With EAM (force field), we obtain for tetragonal Ti3Co5 (space group P4/mmm) (remark: without LO-TO splitting) a highest Γ-point phonon frequency of 290 cm⁻¹.
With PET-OMAD-S (machine-learned potential), we obtain for orthorhombic Cu2Ga3Sn (space group Cmmm) (remark: without LO-TO splitting) a highest Γ-point phonon frequency of 170 cm⁻¹.
With Stillinger-Weber (force field), we obtain for orthorhombic Cd3HgS4 (space group Amm2) (-0.75% biaxial strain in the (010) plane) an energy relative to the unstrained structure of 1.450 meV/atom and a mean biaxial stress (tension positive) of -1.161 GPa.
With PBEsol, we obtain for Mg2Fe2Ge2N (space group C2/m) an enthalpy of formation of -0.28 eV per atom.
With SevenNet-l3i5 (machine-learned potential), we obtain for orthorhombic CdPb3SSe3 (space group Immm) (Imm2 order with 42% unlike pairs) a cell volume per atom of 27.9 Å3/atom.
Calculations on tetragonal Sr2NiO4 (space group I4/mmm) (spins alternating (101) planes) with PBEsol yield a mean density of states in a window of roughly ±0.4 eV centred on EF of 1.059 states/eV per atom, a max. atomic spin moment ms of 0.134 μB and an energy with respect to the ferromagnetically initialized state of -0.87 meV per Ni atom.
Calculations on monoclinic Ba4Zn2PNAs2 (space group Pm) (-0.5% biaxial strain in the (001) plane) with PBEsol yield a hole effective mass (harmonic mean over directions) of 0.255 mₑ, an energy relative to the unstrained structure of 0.341 meV/atom and a mean biaxial stress (tension positive) of -0.358 GPa.
Calculations on tetragonal NbO2 (space group I41/amd) (+3% biaxial strain in the (001) plane) with MACE-MPA-0 (machine-learned potential) yield an energy relative to the unstrained structure of 28.78 meV/atom and a mean biaxial stress (tension positive) of 10.89 GPa.
With LDA, we obtain for triclinic C7H5N3O6 (space group P-1) an average electron effective mass of 2.45 mₑ.
With r²SCAN, we obtain for tetragonal UCoP2 (space group P4/nmm) a mean density of states in a window of roughly ±0.2 eV centred on EF of 0.731 states/eV per atom, a spin polarization P close to the Fermi level of 68.20 % and a max. atomic spin moment ms of 2.033 μB.
Calculations on trigonal Li2Ti7Nb6O30 (space group P3) (-1.5% uniaxial strain along [1-100]) with HSE06 yield a cell length c of 23.33 Å, a mass per unit volume of 4.381 g/cc, an avg. NN distance rNN of 1.858 Å, a smallest first-neighbour distance of lithium of 1.904 Å, a longest center-to-vertex distance in the Li coordination polyhedron of 2.036 Å and an average strain perpendicular to the loading direction of 0.407 %.
Calculations on rhombohedral HgCd3TeSe3 (space group R3m) with PBE0-1/3 yield a cell volume per atom of 30.3 Å3/atom.
With r²SCAN-L, we obtain for hexagonal MoRuCo (space group P63/mmc) (on the lattice of TaRuCo) (remark: doubtful: the average over energy may be far from the value at the Fermi level itself, and can even change the other way) a mean density of states in a window of roughly ±0.2 eV centred on EF of 0.724 states/eV per atom.
With PBEsol, we obtain for ZnAlPSe (space group R3m) a hole effective mass (harmonic mean over directions) of 0.296 mₑ, a VRH shear modulus G of 37.39 GPa, an aggregate Young's modulus Y (VRH) of 96.31 GPa, a C11 of 133.4 GPa and a C12 of 50.80 GPa.
Calculations on trigonal Fe2Pt (space group P-3m1) (at 5 GPa) with PBEsol+SOC yield a total magnetic moment per atom of 1.99 Bohr magnetons per atom.
Calculations on orthorhombic Ta4Mo3Ir (space group Pmmm) (+1.6% biaxial strain in the (001) plane) with PET-MAD-S 1.6 (machine-learned potential) yield a cell volume per atom of 16.8 Å3/atom.
Calculations on triclinic C2H7N3O2 (space group P-1) (+2.4% biaxial strain in the (010) plane, other dimensions held) with MACE-MPA-0+D3(BJ) (machine-learned potential) yield an energy relative to the unstrained structure of 1.304 meV/atom and a mean biaxial stress (tension positive) of 0.859 GPa.
With rVV10, we obtain for triclinic C8H6N2O2Se4 (space group P-1) (-0.8% biaxial strain in the (100) plane) a calculated minimum vertical band gap of 0.602 eV.
With PBEsol+D3(BJ), we obtain for rock-salt HgS (space group Fm-3m) a cell volume per atom of 19.6 Å3/atom. Experimentally, HgS (F-43m) has a volume of 25.05 Å³/atom (diffraction).
With HSE06+D3, we obtain for monoclinic C8H6Se2 (space group P21/c) (at 1 GPa) a mass per unit volume of 2.320 g/cc, an avg. NN distance rNN of 1.213 Å, a smallest first-neighbour distance of selenium of 1.848 Å, a longest center-to-vertex distance in the Se coordination polyhedron of 1.871 Å and a volume strain εV of -8.213 %.
Calculations on MgPb3S4 (space group C2/m) (+2% biaxial strain in the (001) plane) with AK13 yield a calculated minimum vertical band gap of 2.454 eV.
With LC-ωPBE, we obtain for triclinic SnCd2ZnSe4 (space group P1) a calculated minimum vertical band gap of 6.108 eV.
With SevenNet-l3i5 (machine-learned potential), we obtain for hexagonal PdAg3 (space group P63/mmc) a cell volume per atom of 17.3 Å3/atom.
With r²SCAN+D3(BJ), we obtain for tetragonal Au3BiSe4 (space group I-42m) a cell volume per atom of 27.4 Å3/atom.